formula & space group & system & experiment & method & remark & mean atomic volume [Å³/atom] \\
\hline
rock-salt NbC & Fm$\bar{3}$m & -0.8% (110) biaxial strain & unstrained NbC (Fm-3m): volume = 11.16 Å³/atom (diffraction) & DFT (r2SCAN) & - & 11.1 \\
LaGa$_2$ & P6/mmm & under uniaxial strain of -2% in the [1$\bar{1}$00] direction & unstrained LaGa2 (P6/mmm): volume = 23.79 Å³/atom (diffraction) & PET-OMat-S (machine-learned potential) & - & 23.9 \\
Ca$_2$LaInS$_4$ & Imma & 46% unlike-species pairs, Imma ordering & - & DFT (PBEsol) & - & 24.5 \\
Ag$_3$Al$_5$ & Cm & +2% (001) biaxial strain & - & hybrid DFT (HSE06) & - & 16.8 \\
β-HgS & F-43m & -0.75% biaxial strain in the (001) plane & unstrained HgS (F-43m): volume = 25.05 Å³/atom (diffraction) & DFT (r2SCAN) & - & 26.1 \\
CaPd$_4$O$_8$ & R$\bar{3}$m & - & - & BEEF-vdW & - & 14.7 \\
BaPbTi$_2$O$_6$ & Cm & - & - & DFT (r2SCAN) & - & 12.8 \\
MgSbTe$_2$I & C2/m & - & - & DFT (r2SCAN) & - & 33.6 \\
Cd$_7$S$_2$SeTe$_4$ & R3m & - & - & DFT (PBEsol) & - & 24.2 \\
UReB$_3$ & P6$_3$/mmc & +1.2% (0001) biaxial strain & unstrained UReB3 (P63/mmc): volume = 11.40 Å³/atom (diffraction) & DFT (r2SCAN) & - & 11.5 \\
TiTaO$_4$ & I4$_1$/a & at p = 20 GPa & - & DFT (PBEsol) & - & 9.4 \\
C$_7$H$_4$Br$_2$O & P2$_1$/m & - & volume = 12.96 Å³/atom (123 K, diffraction) & PET-MAD-S 1.6+D3(BJ) (machine-learned potential) & - & 12.7 \\
Mn$_4$Co$_5$ & I4/mmm & - & - & DFT (r2SCAN) & doubtful & 12.2 \\
YNiSb & F$\bar{4}$3m & -1.6% (001) biaxial strain & unstrained YNiSb (F-43m): volume = 20.96 Å³/atom (diffraction) & PET-MAD-S 1.6 (machine-learned potential) & - & 20.6 \\
ordered PbSe$_{0.5}$Te$_{0.5}$ & P3m1 & - & - & HISS & - & 39.8 \\
Bi2Sb4SeTe8 & Cm & +2.4% biaxial strain in the (001) plane & - & r2SCAN+D3(BJ) & - & 33.6 \\
Sc$_2$Si$_4$O$_{11}$ & P$\bar{1}$ & - & - & r2SCAN+D3(BJ) & - & 14.3 \\
BaAu$_3$Ge & I4mm & - & - & DFT (PBEsol) & - & 22.9 \\
Ta$_2$GaC MAX phase & - & at p = 8 GPa & - & PET-OMat-S (machine-learned potential) & - & 13.9 \\
La$_2$YBiO$_4$Te$_2$ & Amm2 & - & - & MS-PBEl & - & 21.3 \\
C$_{12}$H$_4$F$_4$At$_2$O$_2$ & P$\bar{1}$ & - & - & PET-MAD-S 1.6+D3(BJ) (machine-learned potential) & - & 13.9 \\
C12H8AuN5O3 & #5 & (001) in-plane biaxial strain of +0.75% & - & r2SCAN+D4+SOC & - & 11.4 \\
TiWNi2Si2 & P21/m & at 7.5 GPa & - & DFT (r2SCAN) & - & 12.3 \\
NaPbCoH6 & F-43m & - & - & MACE-MPA-0 (machine-learned potential) & - & 10.6 \\
Sn$_2$Cd$_2$Se$_3$Te & C2/m & - & - & DFT (PBEsol) & - & 25.5 \\
C$_4$H$_{12}$Cl$_6$O$_4$Ta$_2$ & P$\bar{1}$ & - & - & rVV10 & - & 13.3 \\
Dy2O3 & P-3m1 & - & Dy2O3 (Ia-3): volume = 15.01 Å³/atom (diffraction) & MACE-MPA-0 (machine-learned potential) & - & 13.7 \\
ordered Mg$_{0.5}$Zn$_{0.5}$Se & P$\bar{6}$m2 & under uniaxial strain of +3% in the [0001] direction & - & DFT (r2SCAN) & - & 23.9 \\
K2OsRuF12 & C2 & - & - & DFT (PBEsol) & - & 18.7 \\
SrMgSn$_2$Se$_4$ & Cmmm & -1.5% (100) biaxial strain & - & PET-OMAD-S (machine-learned potential) & - & 25.1 \\
Al$_2$PoTe$_2$ & Imm2 & - & - & hybrid DFT (HSE06) & - & 33.4 \\
HfTa2TiO8 & P2/m & - & - & DFT (r2SCAN) & - & 11.8 \\